First-principles data

When Al5 As4 In2 Sb3 in R3m, #160 is calculated with HSE06 (remark: doubtful: it includes the strain energy of another functional's geometry), the E_form is -0.4 eV per atom.
In experiments on Cl3 Ge1 Rb1 (P21/m), the optical gap is 3.9 eV (powder, UV-visible absorption edge). We ran HSE06 on Cl3 Ge1 Rb1 in R-3, #148 and found that its calculated minimum direct band gap is 5.212 eV.